DFT results

PBE gives rhombohedral Co1 Ni1 Si4 (space group R-3m) a formation enthalpy of -0.38 eV atom⁻¹.
PBE+U gives Sr2Cr3O8 (space group C2/m) a formation enthalpy of -2.49 eV atom⁻¹.
HSE06 gives cubic perovskite BaTiO₃ ((110)-plane biaxial strain: -1.5%) a computed band gap of 3.00 eV. Measurements on unstrained BaTiO3 (Pm-3m) find a band gap of 3.41 eV (thermal gap from high-temperature equilibrium conductivity (above 600 C), conductivity minimum vs PO2).
PBEsol gives orthorhombic O3 Si1 Zn1 (space group Ibam) a volume of 14.1 A^3/atom. In experiments on O3 Si1 Zn1 (C2/c), the volume is 11.05 Å³/atom (diffraction).
rev-vdW-DF2 gives TiTa (space group P-6m2) a volume of 17.8 A^3/atom.
PET-OMat-S+D3(BJ) (machine-learned potential) predicts that InGa3Se3S (space group P3m1) (remark: without LO-TO splitting) has a maximum zone-center phonon frequency (no LO-TO splitting) of 310 cm⁻¹.
TASK gives WMoSe4 (space group P-6m2) a directional harmonic mean hole mass ⟨1/mh*⟩⁻¹ of 0.807 m₀.
r2SCAN gives LiOsO3 (space group R-3c) (+1.5% biaxial strain in the (0001) plane) a lattice strain perpendicular to the (0001) planes of -1.701 %.
PET-OMAD-S (machine-learned potential) predicts that monoclinic Ge1 N2 O1 Si1 (space group Cc) ((001)-plane biaxial strain: +1.5%) has a volume of 13.2 A^3/atom.
PBEsol predicts that cubic GaP has a volume of 20.1 A^3/atom. Experiment gives it a volume of 20.24 Å³/atom (diffraction).
SCAN predicts that Ba3HfNb2O9 (space group P4/mmm) (remark: doubtful: it includes the strain energy of another functional's geometry) has a formation enthalpy of -3.32 eV atom⁻¹.
PBE+U predicts that monoclinic Ag1 Mn1 Na3 O3 (space group Cc) has a formation enthalpy of -1.37 eV atom⁻¹.
AM05 predicts that rhombohedral C1 Pb1 (space group R-3m) has a volume of 21.4 A^3/atom.
r2SCAN predicts that orthorhombic Cs2 S3 (space group Cmc2₁) has an electron effective mass m* of 0.68 m₀.
PBEsol predicts that wurtzite AlSb (space group P63mc) (-1.5% biaxial strain in the (0001) plane) has an electron effective mass m* of 0.28 m₀. Experimentally, unstrained AlSb (F-43m) has an electron mass of 0.3 m_e (approximate).
optB88-vdW gives tetragonal Al2 Ru1 (space group I4/mmm) ((001)-plane biaxial strain: -1%) a lowest zone-centre optic mode frequency (negative when imaginary) of 245.2 cm⁻¹.
PBE gives cubic Hf1 S2 (space group Fd-3m) ((111)-plane biaxial strain: +2%) a unit-cell parameter a of 10.49 Å, a density ρ of 5.587 g/cc, an average nearest-neighbour interatomic distance of 2.562 Å, a shortest S nearest-neighbour distance of 2.557 Å, a longest S–neighbour distance in the first coordination sphere of 2.575 Å and a lattice strain perpendicular to the (111) planes of -0.796 %. As measured, unstrained Hf1 S2 (hexagonal, P-3m1) has a density of 6.03 g/cm³ (theoretical density).
PBE gives rhombohedral Mo1 N1 W1 (space group R3m) a volume of 12.2 A^3/atom.
PBE+D3(BJ) predicts that Ag2Bi3 (space group P-3m1) (remark: without LO-TO splitting) has a maximum zone-center phonon frequency (no LO-TO splitting) of 109 cm⁻¹.
LDA predicts that trigonal ordered Rb₀.₅Li₀.₅S (space group P3m1) has an electron effective mass m* of 0.44 m₀.
r2SCAN predicts that hexagonal P2 Se3 Y4 (space group P-6m2) has a density ρ of 4.461 g/cc, an average nearest-neighbour interatomic distance of 2.811 Å, a unit-cell parameter a of 8.496 Å, a unit cell dimension c of 3.897 Å and an average of the 4 shortest interatomic distances from the Se site of 2.738 Å.
PBEsol predicts that hexagonal Li1 Pd1 (space group P-6m2) has a single-crystal elastic constant C13 of 39.76 GPa, a single-crystal elastic constant C33 of 138.1 GPa, a single-crystal elastic constant C44 of 23.40 GPa, a Poisson's ratio from the Hill-averaged bulk and shear moduli of 0.317, a longitudinal wave velocity of the polycrystalline aggregate of 4.550 km/s and a polycrystalline shear wave velocity of 2.356 km/s.
rev-vdW-DF2 gives trigonal Pt1 S2 (space group P-3m1) a formation enthalpy of -0.53 eV atom⁻¹. Measurements on it find a formation enthalpy of -108.8 kJ/mol.
WC gives tetragonal Mg1 Si8 Ti11 (space group P4/m) ((001) plane strained biaxially by +1.6%, remaining dimensions unchanged) an average DOS within approximately ±0.4 eV of the Fermi level of 0.767 states/eV per atom.
LAK predicts that orthorhombic Hf1 Mo2 Sc1 W2 (space group Imm2) has a computed band gap of 0.00 eV.
LDA predicts that rhombohedral Al1 Au1 (space group R-3m) has a volume of 16.2 A^3/atom.
MACE-MPA-0 (machine-learned potential) gives tetragonal Ca2 Cs1 Nb3 O10 (space group P4/mmm) a volume of 15.3 A^3/atom.
PET-MAD-S 1.6 (machine-learned potential) predicts that orthorhombic ordered Si₀.₅Ge₀.₅ (space group Pmma) ((100) plane strained biaxially by +2.4%, remaining dimensions unchanged) has a lowest zone-centre optic mode frequency (negative when imaginary) of 115.9 cm⁻¹.
SevenNet-l3i5 (machine-learned potential) gives cubic Co1 Cr2 Pb1 (space group Fm-3m) a B0 of 123 GPa.
PBEsol predicts that Ca2ZrSnO6 (space group I4/m) (remark: doubtful) has an electron effective mass m* of 0.56 m₀.
rev-vdW-DF2 predicts that orthorhombic As1 Br1 Sn2 (space group Amm2) (uniaxially strained by -1.5% along [100]) (remark: doubtful) has an average DOS within approximately ±0.2 eV of the Fermi level of 0.176 states/eV per atom.
HSE06@PBE gives orthorhombic B3 N2 P1 (space group Imm2) ([001]–[100] shear strain: +4.5%) a computed min. direct gap of 1.680 eV.